Calculated properties

Calculations on LaCaNaF6 (space group No. 143) ((0001) plane strained biaxially by -3%) with PBEsol (remark: without LO-TO splitting) yield a highest Γ-point phonon frequency of 418 cm^-1. With PBEsol, we obtain for AgAu5 (space group No. 189) ([0001]–[11-20] shear strain: +2.25%) a mean density of states in a window of roughly ±0.2 eV centred on EF of 0.293 states/eV per atom, a strain energy Es of 0.695 meV atom⁻¹ and a tangential stress of 0.583 GPa. Calculations on ordered Ga1.5Al0.5AsN (space group No. 35) with PET-OMAD-S (machine-learned potential) yield a volume per atom of 16.2 Å3/atom. Calculations on Al4In2Ag5LiSe12 (space group No. 82) with HSE06 yield a calculated electronic band gap of 1.97 eV. Calculations on RuNbSi (space group No. 187) with LDA (VWN) yield a mean density of states in a window of roughly ±0.2 eV centred on EF of 0.528 states/eV per atom and an avg. Fermi velocity vF of 5.342 10⁵ m/s. Calculations on PtCa2Se (space group No. 166) with PBEsol+SOC yield a calculated direct gap Eg,dir of 0.651 eV. Calculations on PtZr2S3Te3 (space group Cm) with HSE06+D3(BJ) yield a ΔEf of -1.07 eV/atom. Calculations on Ba2CaSb2 (space group P-3m1) with PBEsol yield a Voigt–Reuss–Hill shear modulus of 9.77 GPa, a Young's modulus (Voigt–Reuss–Hill average) of 26.35 GPa, a C11 of 43.25 GPa, a C12 of 28.17 GPa and a C13 of 17.15 GPa. Calculations on ordered KMg0.5Cd0.5As (space group No. 115) with PBEsol yield a Voigt–Reuss–Hill shear modulus of 18.65 GPa, a Young's modulus (Voigt–Reuss–Hill average) of 46.17 GPa, a C11 of 70.30 GPa, a C12 of 9.55 GPa and a C13 of 16.33 GPa. With LDA, we obtain for Ba2Cd3AgGe4 (space group C222) (remark: doubtful) a mean density of states in a window of roughly ±0.2 eV centred on EF of 0.203 states/eV per atom. With r2SCAN+D3(BJ), we obtain for 2H-tin disulfide ((0001) plane strained biaxially by -1.5%) a (0001) out-of-plane strain of 1.102 %. With HSE06, we obtain for CuGaSTe (space group I212121) (on the lattice of CuAlSTe) a calculated electronic band gap of 1.36 eV. Calculations on LaZn2Si2 (space group No. 123) with WC yield a mean density of states in a window of roughly ±0.2 eV centred on EF of 0.312 states/eV per atom. Calculations on Fe2CaSi2 (space group No. 69) with BEEF-vdW (remark: doubtful) yield a volume per atom of 15.4 Å3/atom. Calculations on CsCuS (space group P63/mmc) with PET-OMAD-S (machine-learned potential) yield a minimum optical phonon frequency ω_min at the Γ point (imaginary modes negative) of 52.61 cm^-1. Calculations on CdZnTe2 (space group Pmm2) (+2% biaxial strain in the (001) plane, other dimensions held) with bond-order (force field) yield a minimum optical phonon frequency ω_min at the Γ point (imaginary modes negative) of 35.70 cm^-1. With r2SCAN, we obtain for Pd2CaGeAs (space group No. 42) a volume per atom of 18.8 Å3/atom. Calculations on ZnTl2Cl2 (space group I4/mmm) with r2SCAN yield a calculated direct gap Eg,dir of 2.737 eV. With HSE06, we obtain for ordered Cs0.5Na0.5SnSb (space group No. 164) a calculated electronic band gap of 0.00 eV. Calculations on chalcopyrite copper gallium sulfide (uniaxially strained by -3% along [110]) with PBEsol (remark: without LO-TO splitting) yield a highest Γ-point phonon frequency of 364 cm^-1. Experimentally, unstrained CuGaS2 (chalcopyrite, I-42d) has a highest zone-centre phonon of 372 cm⁻¹ (Raman spectroscopy). With PET-OMat-S (machine-learned potential), we obtain for PtCoCaO6 (space group No. 149) (at the lattice parameters of CaIrPtO6) a minimum optical phonon frequency ω_min at the Γ point (imaginary modes negative) of 150.7 cm^-1. Calculations on Pd3MgIn2 (space group P-3m1) with r2SCAN yield a volume per atom of 16.9 Å3/atom. With PET-OMAD-S (machine-learned potential), we obtain for ZnBa (space group No. 221) (remark: without LO-TO splitting) a highest Γ-point phonon frequency of 103 cm^-1. Calculations on scheelite-type barium molybdate (space group No. 88) with PBEsol+U yield a volume per atom of 16.3 Å3/atom. When it is measured, the volume is 16.67 Å³/atom (298 K, diffraction).